We ran HSE06+D3 on alpha-NaFeO2-type KBiSe₂ and found that its volume is 28.6 Å³/atom. Experimentally, it has a volume of 30.22 Å³/atom (298 K, diffraction).
We ran revTPSS on tausonite (strontium titanium oxide) and found that its volume is 12.0 Å³/atom. In the lab, it shows a volume of 11.91 Å³/atom (diffraction).
We ran HSE06 on orthorhombic erbium orthoferrite and found that its volume is 11.0 Å³/atom. When ErFeO3 (Pnma) is measured, the volume is 11.15 Å³/atom (diffraction).
We ran optB88-vdW on orthorhombic Sm₄GaSbS₉ [#41] and found that its volume is 23.0 Å³/atom. As measured, it has a volume of 22.52 Å³/atom (293 K, diffraction).
When K2CuGa3Se6 [C2/c] is calculated with vdW-DF3-opt2, the volume is 26.2 Å³/atom. Measurements on K2CuGa3Se6 (C2/c) find a volume of 26.18 Å³/atom (293 K, diffraction).
We ran PBE+D3 on Td-tungsten telluride and found that its volume is 24.8 Å³/atom.
When orthorhombic BaHgSe₂ [#26] is calculated with r²SCAN-L, the volume is 31.8 Å³/atom. Measurements on it find a volume of 30.76 Å³/atom (153 K, diffraction).
We ran LDA on K3Nb2AsSe11 [Cc] and found that its volume is 25.4 Å³/atom. When K3Nb2AsSe11 (Cc) is measured, the volume is 27.76 Å³/atom (diffraction).
We ran r²SCANh on rhombohedral LaAlO3 [R-3c] and found that its volume is 10.8 Å³/atom. Experimentally, it has a volume of 11.05 Å³/atom (diffraction).
We ran B3LYP on rock-salt strontia [#225] and found that its volume is 17.6 Å³/atom. When it is measured, the volume is 17.01 Å³/atom (diffraction).
We ran optB86b-vdW on tetragonal CoGa₃ [#136] and found that its volume is 15.6 Å³/atom. As measured, CoGa3 (P42/mnm) has a volume of 15.33 Å³/atom (diffraction).
We ran optB88-vdW on linnaeite (tricobalt tetrasulfide) and found that its volume is 14.6 Å³/atom. In experiments on Co3S4 (Fd-3m), the volume is 14.84 Å³/atom (diffraction).
We ran r²SCAN+D4 on hexagonal Sc₅Si₃ [#193] and found that its volume is 19.4 Å³/atom.
We ran revTPSS on triclinic niobium pentabromide [#2] (remark: it relaxed far from the starting structure) and found that its volume is 51.2 Å³/atom. When NbBr5 (P-1) is measured, the volume is 30.28 Å³/atom (215 K, diffraction).
We ran PBEsol on B20 MnSi [P213] and found that its volume is 11.2 Å³/atom. In the lab, it shows a volume of 11.82 Å³/atom (diffraction).
We ran PBE on Sr2Bi2O5 [Pnma] and found that its volume is 19.7 Å³/atom.
We ran AM05 on Ba3Tb2P4S16 [Pbcn] and found that its volume is 24.9 Å³/atom. When Ba3Tb2P4S16 (Pbcn) is measured, the volume is 24.74 Å³/atom (293 K, diffraction).
We ran PBE0 on hexagonal Laves phase YOs₂ and found that its volume is 17.7 Å³/atom.
We ran PBE+D3 on β-silver(I) molybdate (remark: D3 may have made this false) and found that its volume is 14.4 Å³/atom. When it is measured, the volume is 14.45 Å³/atom (298 K, diffraction).
We ran rev-vdW-DF2 on orthorhombic Ag₂GeS₃ [#36] and found that its volume is 22.4 Å³/atom. Measurements on it find a volume of 22.06 Å³/atom (diffraction).
When B1 cesium fluoride is calculated with PBEsol, the volume is 26.4 Å³/atom. Experimentally, CsF (Fm-3m) has a volume of 27.11 Å³/atom (diffraction).
We ran PET-OMATPES (a learned potential that was trained on r²SCAN), at its own relaxed structure and not DFT's on 1T-vanadium dichloride and found that its volume is 23.2 Å³/atom.
When cotunnite-type lead dibromide [#62] is calculated with r²SCAN+rVV10, the volume is 30.2 Å³/atom. When it is measured, the volume is 30.34 Å³/atom (diffraction).
When orthorhombic silver tungsten oxide [#34] is calculated with optB86b-vdW, the volume is 13.6 Å³/atom.
We ran B3LYP on B1 samarium monotelluride (explicit 4f valence electrons) and found that its volume is 38.6 Å³/atom.
When cubic lanthanum dihydride is calculated with PET-MAD (a learned potential that was trained on r²SCAN), at its own relaxed structure and not DFT's, the volume is 15.2 Å³/atom. As measured, LaH2 (Fm-3m) has a volume of 15.17 Å³/atom (diffraction).
When trigonal ZrSeS [#156] is calculated with rev-vdW-DF2, the volume is 23.8 Å³/atom.
When Ba3MgSb2O9 [P63/mmc] is calculated with PBEsol, the volume is 14.2 Å³/atom. In the lab, it shows a volume of 14.21 Å³/atom (diffraction).
When monoclinic chromium trichloride is calculated with BLYP (remark: it relaxed far from the starting structure), the volume is 43.9 Å³/atom. In the lab, CrCl3 (P3212) shows a volume of 22.60 Å³/atom (diffraction).
When CeCu2Si2 [I4/mmm] is calculated with optB88-vdW, the volume is 16.6 Å³/atom. In experiments on it, the volume is 16.59 Å³/atom (198 K, diffraction).
When gahnite (zinc aluminate) is calculated with r²SCANh, the volume is 9.3 Å³/atom. Experiment gives it a volume of 9.44 Å³/atom (diffraction).
When tetragonal zinc arsenide [#137] is calculated with LAK, the volume is 21.4 Å³/atom. As measured, it has a volume of 20.33 Å³/atom (diffraction).